CsNd2Ag3Te5 (Cmcm): theory against experiment

### Volume
| source | value | notes |
|---|---|---|
| r2SCAN+rVV10 | 31.89 Å³/atom | calculated |
| experiment | 31.85 Å³/atom | 293 K, diffraction |